Simulation summary

Calculations on rhombohedral In3Ga2P4Sb in R3m, rhombohedral with PET-OMat-S (machine-learned potential) (remark: without LO-TO splitting) yield a highest optical phonon frequency at Γ of 340 1/cm.
With PBEsol, we obtain for rhombohedral Mn (manganese) in R-3m, rhombohedral ((0001) biaxial strain, ε = +2%) (remark: without LO-TO splitting) a highest optical phonon frequency at Γ of 295 1/cm.
Calculations on tetragonal CaMgIn in P4/nmm, tetragonal (at 4 GPa) with PET-OMat-S (machine-learned potential) (remark: without LO-TO splitting) yield a highest optical phonon frequency at Γ of 260 1/cm.
Calculations on trigonal TiW5Al2C4 in P3m1, trigonal with PBEsol (remark: without LO-TO splitting) yield a highest optical phonon frequency at Γ of 692 1/cm.
With PBEsol, we obtain for gamma′-TiCo3 (remark: doubtful: the run may have ended in a false, metastable or unconverged electronic or spin state; without LO-TO splitting) a highest optical phonon frequency at Γ of 297 1/cm.
Calculations on orthorhombic MgPbGeO4 in Pmc21, orthorhombic with PBEsol (remark: without LO-TO splitting) yield a highest optical phonon frequency at Γ of 530 1/cm.
Calculations on Cd5SSe4 in R3m with r2SCAN (remark: without LO-TO splitting) yield a highest optical phonon frequency at Γ of 276 1/cm.
With PBEsol, we obtain for KAgCl2 in R-3m (remark: without LO-TO splitting) a highest optical phonon frequency at Γ of 337 1/cm.
Calculations on rhombohedral Mg2Zn3Al in R-3m, rhombohedral ((0001) biaxial strain, ε = +1.6%) with PET-OMAD-S (machine-learned potential) (remark: without LO-TO splitting) yield a highest optical phonon frequency at Γ of 356 1/cm.
With PBEsol, we obtain for tetragonal Ba2Mg in I4/mmm, tetragonal (remark: without LO-TO splitting) a highest optical phonon frequency at Γ of 161 1/cm.
Calculations on rhombohedral MgPb3Se3Te in R3m, rhombohedral (constrained to the CdPb3Se3Te lattice) with PBEsol (remark: without LO-TO splitting) yield a highest optical phonon frequency at Γ of 275 1/cm.
Calculations on L12 MnNi3 (ε_[110] = -1%, uniaxial) with PBEsol (remark: without LO-TO splitting) yield a highest optical phonon frequency at Γ of 306 1/cm.
Calculations on rhombohedral PdAu2Zn2 in R-3m, rhombohedral (biaxially strained by -1.5% in the (0001) plane, cell otherwise fixed) with r2SCAN (remark: without LO-TO splitting) yield a highest optical phonon frequency at Γ of 198 1/cm.
With r2SCAN, we obtain for tetragonal ordered Zn0.4Mg0.6Te in I-4m2, tetragonal (remark: without LO-TO splitting) a highest optical phonon frequency at Γ of 299 1/cm.
With PBEsol, we obtain for tetragonal TiIrCoGe in I-4m2, tetragonal (uniaxial ε_[001] = +2%, ε_⊥ = 0) (remark: without LO-TO splitting) a highest optical phonon frequency at Γ of 289 1/cm.
With PET-OMat-S (machine-learned potential), we obtain for rhombohedral B5N2P2As in R3m, rhombohedral (remark: without LO-TO splitting) a highest optical phonon frequency at Γ of 969 1/cm.
Calculations on cubic Cu2O (cuprous oxide) in Pn-3m, cubic with r2SCAN (remark: without LO-TO splitting) yield a highest optical phonon frequency at Γ of 646 1/cm. When it is measured, the highest zone-centre phonon is 605 cm⁻¹ (cuprite, single crystal, infrared reflectance with Kramers-Kronig transformation).
With r2SCAN, we obtain for Rh2In2Sn in P-3m1 (+3% biaxial strain in the (0001) plane) (remark: without LO-TO splitting) a highest optical phonon frequency at Γ of 205 1/cm.
Calculations on GeSi5C2 in Amm2 (at 4.5 GPa) with r2SCAN (remark: without LO-TO splitting) yield a highest optical phonon frequency at Γ of 657 1/cm.
Calculations on V2AgPd5 in I4/mmm (on the lattice of V2NiPd5) with SevenNet-l3i5 (machine-learned potential) (remark: without LO-TO splitting) yield a highest optical phonon frequency at Γ of 268 1/cm.
With r2SCAN, we obtain for cubic HfTaF6 in Fm-3m, cubic (remark: doubtful: a missing or small moment may come from starting with too little spin, or none; without LO-TO splitting) a highest optical phonon frequency at Γ of 518 1/cm.
With r2SCAN, we obtain for trigonal Be3Hg2ZnSe6 in P3m1, trigonal (constrained to the Be3Hg2ZnS6 lattice) (remark: without LO-TO splitting) a highest optical phonon frequency at Γ of 646 1/cm.
With PBEsol, we obtain for rhombohedral In5N2P2As in R3m, rhombohedral (remark: without LO-TO splitting) a highest optical phonon frequency at Γ of 509 1/cm.
Calculations on orthorhombic TiNb6Ga in Amm2, orthorhombic with PET-OMat-S (machine-learned potential) (remark: without LO-TO splitting) yield a highest optical phonon frequency at Γ of 236 1/cm.
With HSE06, we obtain for trigonal ZnTe (zinc telluride) in P3m1, trigonal (remark: without LO-TO splitting) a highest optical phonon frequency at Γ of 203 1/cm. Experiment gives ZnTe (zinc blende, F-43m) a highest zone-centre phonon of 177 cm⁻¹ (single crystal, 300 K, off-resonance Raman).
Calculations on monoclinic Ba2CaMgC4O12 in Pm, monoclinic with PBEsol (remark: without LO-TO splitting) yield a highest optical phonon frequency at Γ of 1520 1/cm.
Calculations on monoclinic P2Se in P21/m, monoclinic ((001) biaxial strain, ε = -1.5%) with LDA (remark: without LO-TO splitting) yield a highest optical phonon frequency at Γ of 462 1/cm.
Calculations on W2Ga in I4/mcm with r2SCAN (remark: without LO-TO splitting) yield a highest optical phonon frequency at Γ of 339 1/cm.
With PBEsol, we obtain for monoclinic Sr2ZnO2Br2 in C2/m, monoclinic ((100) biaxial strain, ε = -1%) (remark: without LO-TO splitting) a highest optical phonon frequency at Γ of 684 1/cm.
With HSE06, we obtain for tetragonal NbIr in P4/mmm, tetragonal ((110) biaxial strain, ε = +1.6%) (remark: without LO-TO splitting) a highest optical phonon frequency at Γ of 201 1/cm.
Calculations on hexagonal NaAcSbH in P-6m2, hexagonal with rVV10 (remark: without LO-TO splitting) yield a highest optical phonon frequency at Γ of 810 1/cm.
With PBEsol, we obtain for orthorhombic ordered Hg0.25Mg0.75Te in Amm2, orthorhombic (remark: without LO-TO splitting) a highest optical phonon frequency at Γ of 276 1/cm.